Calculated properties

| compound | space group | case | functional | remark | result | measured |
|---|---|---|---|---|---|---|
| trigonal La3YO6 | P3m1, trigonal | neutral vacant La site (VLa) (site 1 of 3), 40-site supercell | DFT (PBEsol) | - | total magnetic moment per cell 3 μB; largest local magnetic moment (spin contribution) 0.242 μB | - |
| InGaNAs | R3m | - | PET-MAD-S 1.6 (machine-learned potential) | - | bulk modulus B_0 89 GPa | - |
| orthorhombic WMo2Ge6 | C222, orthorhombic | - | DFT (PBE) | - | lattice constant a 4.850 Å; b-axis lattice constant 8.381 Å; c-axis lattice parameter 6.812 Å | - |
| orthorhombic HfZrTiN3 | Imm2, orthorhombic | - | PET-MAD-S 1.6 (machine-learned potential) | - | lowest zone-centre optic mode frequency (negative when imaginary) 139.0 cm⁻¹ | - |
| cubic Rb2CdHgF6 | Fm-3m, cubic | - | WC | doubtful: the cell and its end members may not have kept one structure | energy of mixing ΔE_mix (reference states: RbCdF3 and RbHgF3, both in space group Pm-3m) 1.313 meV atom⁻¹ | - |
| Pt2Mo-type VNi2 (010) | Immm, orthorhombic | t_film = 8.8 Å | DFT (PBEsol) | - | WF 4.61 eV | - |
| trigonal ScGe2InTe5 | P3m1, trigonal | - | DFT-LDA | doubtful: the average over energy may be far from the value at the Fermi level itself, and can even change the other way | DOS within ~0.4 eV of E_F 0.370 states/eV per atom | - |
| monoclinic Ta3NbO10 | Pm, monoclinic | - | HSE06@PBE | - | calculated band gap 4.74 eV | - |
| copper | - | - | EAM (force field) | - | cell volume per atom 11.8 Å³ per atom | volume 11.81 Å³/atom (diffraction) |
| wurtzite aluminium arsenide (11-20) | - | t_film = 8.0 Å | PBE0@PBE | - | calculated band gap 2.99 eV | bulk AlAs (zincblende, F-43m): band gap 2.15 eV (298 K) |
| monoclinic SnGe3Se2Te2 (010) | Cm, monoclinic | t_film = 10.3 Å | HSE06@PBE | - | calculated smallest valence-to-conduction band gap at the same k-point 0.990 eV | - |
| rhombohedral GaAlP2 | R3m, rhombohedral | neutral antisite Al on the Ga sublattice (AlGa) (site 1 of 2), biaxially strained by -2.4% in the (0001) plane ({111} in cubic notation), cell of 32 atoms, elemental reference states | MACE-MPA-0 (machine-learned potential) | - | defect formation energy -0.42 eV | - |
| monoclinic Nb4FeSe8 | C2/m, monoclinic | 2D form, 2 monolayers | PBE+D3(BJ) | doubtful | DOS within ~0.2 eV of E_F 0.446 states/eV per atom | - |
| In2TeSe | Cm | sheet, 2 layers | PBE+D3(BJ) | - | cleavage energy E_cl 0.31 J/m^2 | - |
| triclinic GeSiS3O | P1, triclinic | - | DFT (PBEsol) | - | ΔH_f -0.90 eV/atom | - |
| tetragonal HfZrSiGeO8 | I-4m2, tetragonal | - | DFT-LDA | - | electron band mass 1.32 m0 | - |